Calculated properties

When RbBaCuO₂ [Cmcm] (non-spin-polarized) is calculated with DFT (r2SCAN), the V/N is 20.7 Å3/atom. We ran DFT (r2SCAN) on NiGe [P4/nmm] and found that its V/N is 13.0 Å3/atom. Measurements on NiGe (Pnma) find a volume of 13.40 Å³/atom (diffraction). When PtSbSe [P2₁3] is calculated with DFT (r2SCAN), the V/N is 21.7 Å3/atom. We ran r2SCAN+rVV10 on LiLaTiO4 [P4/nmm] and found that its V/N is 12.2 Å3/atom. When LiLaTiO4 (P4/nmm) is measured, the volume is 12.28 Å³/atom (diffraction). When Sr2Ru3RhSi4 [C222] is calculated with DFT (r2SCAN), the V/N is 18.2 Å3/atom. We ran DFT (PBE) on AgMnF₄ [P2₁/c] and found that its V/N is 14.8 Å3/atom. We ran DFT (PBE) on NdPtGe [I4₁md] and found that its V/N is 22.5 Å3/atom. We ran DFT (r2SCAN) on CsPbO(CO₃) [C2] and found that its V/N is 23.9 Å3/atom. When Cs₂SiTe₃ [C2/m] is calculated with DFT (PBE), the V/N is 50.1 Å3/atom. We ran DFT (r2SCAN) on Mg₄CoNi₃Si₄ [Pm] and found that its V/N is 13.3 Å3/atom. We ran DFT (r2SCAN) on K2SbCl6 [P-1] and found that its V/N is 29.6 Å3/atom. We ran DFT (PBE) on YH₃ [Fm3̄m] and found that its V/N is 8.6 Å3/atom. In experiments on YH3 (P-3c1), the volume is 9.57 Å³/atom (diffraction). When CoI₂ [Pmc2₁] is calculated with r2SCAN+rVV10, the V/N is 35.0 Å3/atom. We ran DFT (PBE) on Cs2AgAuBr6 [I4/mmm] and found that its V/N is 36.8 Å3/atom. When KMn₂GaO₆ [Cmcm] is calculated with r2SCAN+U, the V/N is 13.9 Å3/atom. When TlHgI₃ [Pnma] is calculated with r2SCAN+rVV10, the V/N is 38.0 Å3/atom. When In₂Al₅P₇ [P3] is calculated with DFT (r2SCAN), the V/N is 21.9 Å3/atom. We ran r2SCAN+rVV10 on InBiPo3 [R3m] and found that its V/N is 35.1 Å3/atom. We ran DFT (r2SCAN) on BaCaBi₂ [Imm2] and found that its V/N is 39.6 Å3/atom. We ran DFT (r2SCAN) on (H3O)Cs2HSeO4(SeO4)·H2O [P1] and found that its V/N is 18.9 Å3/atom. We ran DFT (r2SCAN) on La₂Mn₃FeSi₄ [P4̄m2] and found that its V/N is 17.9 Å3/atom. When KMgVO₄ [I4̄] is calculated with DFT (r2SCAN), the V/N is 17.3 Å3/atom. When CsMnFeSe₃ [C2/m] is calculated with r2SCAN+rVV10, the V/N is 28.4 Å3/atom. We ran DFT (PBEsol) on PbBeF6 [R-3] and found that its V/N is 11.6 Å3/atom.